| crystal | space group | functional | remark | energy of formation [eV per atom] | observed |
|---|---|---|---|---|---|
| HfZrVN3 | P-6m2 | optB86b-vdW | doubtful: it includes the strain energy of another functional's geometry | -1.58 | - |
| tetragonal RbK4CuO2Se | P4/mmm | MACE-MPA-0 (machine-learned potential) | - | -1.14 | - |
| monoclinic gallium antimonate | P2/c | r²SCAN | - | -1.78 | - |
| tetragonal In4Ge2TeS | I-4 | GGA-PBEsol | - | -0.14 | - |
| tetragonal Tl2SeBr6 | I4/m | PET-OMat-S (machine-learned potential) | - | -0.65 | - |
| monoclinic ZnGa2S2Te2 | C2 | PET-OMAD-S+D3(BJ) (machine-learned potential) | - | -0.52 | - |
| HfNb2WN4 | Pmm2 | GGA-PBEsol | - | -1.18 | - |
| BaAg2Ge2 | I4/mmm | HSE | doubtful: it includes the strain energy of another functional's geometry | -0.33 | - |
| orthorhombic K2ZnSe2 | Ibam | N12 | - | -0.94 | - |
| PbGeTe3 | P-31m | vdW-DF3-opt2 | - | -0.13 | - |
| hexagonal BaCdSe2 | P63/mmc | GGA-PBEsol | - | -1.20 | - |
| rhombohedral Ca2BiTaO6 | R-3 | SevenNet-0 (machine-learned potential) | - | -2.59 | - |
| orthorhombic BaBeSi | Pnma | GGA-PBEsol | - | -0.23 | - |
| tetragonal Ag3BiTe4 | I-42m | HSE | - | -0.08 | - |
| rhombohedral Co2Ge2STe3 | R3m | SevenNet-0 (machine-learned potential) | - | -0.12 | - |
| tetragonal AgCuAl2S4 | I-4 | r²SCAN | - | -0.95 | - |
| orthorhombic LaYCu2In6 | Amm2 | BEEF-vdW | - | -0.25 | - |
| monoclinic digallium triselenide | C2/m | vdW-DF2 | - | -0.46 | Ga2Se3 (phase not stated): formation enthalpy = -406 kJ/mol (298 K, emf cell) |
| cubic GeTe | Fm-3m | HSE | - | -0.03 | GeTe (R3m): formation enthalpy = -49.5 kJ/mol (powder, 298 K) |
| monoclinic BaSi4O9 | C2 | GGA-PBEsol | - | -2.90 | - |
| trigonal PdAuCuSn2 | P3m1 | r²SCAN | - | -0.17 | - |
| tetragonal La4PdAg3 | P4/mmm | AM05 | doubtful: it includes the strain energy of another functional's geometry | -0.31 | - |
| rhombohedral LaYSbTe | R3m | rev-vdW-DF2 | - | -1.40 | - |
| monoclinic CsRb2InBr2Cl2 | P2/m | DFT-LDA | - | -1.98 | - |
| monoclinic CdGa2Te2Se2 | C2 | SevenNet-l3i5 (machine-learned potential) | - | -0.50 | - |
| MgV2I6 | C2/m | rVV10 | - | -1.00 | - |
| monoclinic Ca4As2ClBr | P2/m | SevenNet-l3i5 (machine-learned potential) | - | -1.64 | - |
| Ag5Pb | R32 | SevenNet-0 (machine-learned potential) | - | 0.05 | - |
| rhombohedral Na2MgHgF6 | R3 | r2SCAN+SOC | - | -2.80 | - |
| trigonal HfSnS2Se2 | P-3m1 | PET-MAD-S 1.6+D3(BJ) (machine-learned potential) | - | -1.07 | - |
| monoclinic K2CaGe2S4 | C2/m | SevenNet-0+D3(BJ) (machine-learned potential) | - | -1.18 | - |
| tetragonal BaMnSi | P4/nmm | DFT-LDA | doubtful: it includes the strain energy of another functional's geometry | -0.06 | - |